Mg3HgSTe3 [P3m1]
functional: HSE06@PBE
computed minimum direct energy gap: 1.371 eV

InAlSe2, sheet
functional: PBEsol
average nearest-neighbor distance: 2.551 angstrom
thickness t measured between outermost atomic centres: 3.437 angstrom
lattice constant a: 3.863 angstrom
b-axis length: 10.53 angstrom
avg. distance from Al to its 4 NNs: 2.516 angstrom

black arsenic, neutral As_{i}, simulation box of 24 atoms
functional: PBE+D3(BJ)
maximum displacement of a host atom from its unrelaxed position: 1.422 angstrom

Cu3RhCo2Al6 [Cmmm]
functional: LAK
remark: doubtful: it includes the strain energy of another functional's geometry
formation energy from the elements: -0.43 eV/atom

GaAlO3 [R3c], (11-20) surface, 7.3 Å film
functional: PBE
remark: doubtful: it includes the strain energy of another functional's geometry
surface energy γ: 1.74 J/m^2

Li3NbTe4 [P-43m]
functional: TPSS
mean atomic volume: 37.7 A^3/atom

Heusler Ni2MnSn
functional: PBE
mean atomic volume: 13.8 A^3/atom
measured: volume = 13.85 Å³/atom (diffraction)

Ca4Sb2Se [P-6m2]
functional: HSE06@PBE
computed bandgap: 1.80 eV

ZrCuSiAs [P4/nmm]
functional: SevenNet-l3i5 (machine-learned potential)
formation energy from the elements: -0.61 eV/atom

Ba2HfZrO6 [P4/mmm], N_{O} (next to 2 Hf), substituted fraction x = 1/18
functional: PBEsol
substitutional energy: 5.49 eV

Sb2Se3 (diantimony triselenide) [Pnma], sheet, 3 monolayers
functional: PBE+D3(BJ)
harmonic average of the effective mass of holes over crystal directions: 0.374 m_0

SnGe2Si5C4 [Pm]
functional: PBE
remark: doubtful: the cell and its end members may not have kept one structure
alloy formation enthalpy from the Pm parent compounds Ge3Si5C4 and Sn3Si5C4: 11.84 meV/atom

GaScO3 [C2/m]
functional: PBE
shortest interatomic contact: 1.858 angstrom

Mo2S2SeTe [P3m1], I_{Te}, substituted fraction x = 1/4
functional: PBE+D3(BJ)
substitutional energy: 0.75 eV

(10-10) h-BN-type magnesium monoxide surface, 9.1 Å slab
functional: PBEsol
surface energy γ: 1.15 J/m^2
measured: MgO (Fm-3m): mean surface energy = 1 J/m² (298 K)

(11-20) Ti2AlC MAX phase surface [P63/mmc], 7.6 Å slab
functional: PET-OMAD-S (machine-learned potential)
surface energy γ: 2.56 J/m^2

(100) MnSTe surface [Pca21], 5.9 Å slab
functional: PBE
maximum atom-resolved spin moment: 3.753 μB

Ga2Al2AsSb3 [Cm]
functional: PET-OMat-S (machine-learned potential)
Debye temperature Θ_D from the average sound velocity: 275.7 K

(100) YSc2InN4 surface [I-4m2], 4.6 Å slab
functional: PBEsol
ionisation energy: 3.61 eV

(10-10) Fe2P-type barium dichloride surface, 13.8 Å slab
functional: PBEsol
electron affinity (EA): 2.23 eV

Fe7Ni [Im-3m]
functional: PBE
lattice constant a: 5.703 angstrom

Sn3GeO8 [P2/m], neutral Li_{i}, 24 atoms per supercell, pure elements as reference
functional: revPBE+D3(BJ)
formation energy E_f: -1.61 eV

(100) TiNbO4 surface [I-4m2], 3.9 Å slab
functional: PBE
mean density of states in a window of roughly ±0.2 eV centred on E_F: 0.382 states/eV per atom

(11-20) TiNbAlC surface [P63mc], 6.2 Å slab
functional: PBE
E_vac − E_F: 3.35 eV

MgBeO2 [P3m1], (11-20) surface, 7.5 Å film
functional: HSE06@PBE
ionisation energy: 6.66 eV

MgCd4O5 [Cm]
functional: SevenNet-0 (machine-learned potential)
formation energy from the elements: -1.35 eV/atom

InGaAlN3 [Cm], Cd substituting for In (site 2 of 2), 1 in 6
functional: PBE
remark: doubtful
computed largest E_g near the Fermi energy: 0.933 eV

Y3ErNi4Sb4 [P-43m]
functional: PBEsol
volumetric mass density: 7.787 g/cc
average nearest-neighbor distance: 2.715 angstrom
lattice constant a: 6.270 angstrom
avg. distance from Er to its 4 NNs: 2.716 angstrom
avg. distance from Y to its 4 NNs: 2.715 angstrom

YScInN3 [P3m1], Sr_{Sc}, substituted fraction x = 1/4
functional: r²SCAN
remark: doubtful: the moment doesn't fit the electron count, so bands are partly filled on this k-mesh
net spin magnetic moment per cell: 0.563 μB
maximum atom-resolved spin moment: 0.067 μB

MgZnO2 [P3m1], Al_{Zn}, Al doping level: 25%
functional: r²SCAN
computed largest E_g near the Fermi energy: 2.525 eV
computed HOMO-LUMO gap: 0.000 eV
measured: Mg0.5Zn0.5O (alloy): band gap = 4.5 eV (film)

MgH2O2, sheet
functional: r²SCAN
electron affinity (EA): 0.72 eV

Cd3F2Br3Cl [Fmm2]
functional: PBEsol+D3(BJ)
remark: doubtful: it relaxed to a cell whose proportions differ from the given one's by over 8%
computed bandgap: 2.04 eV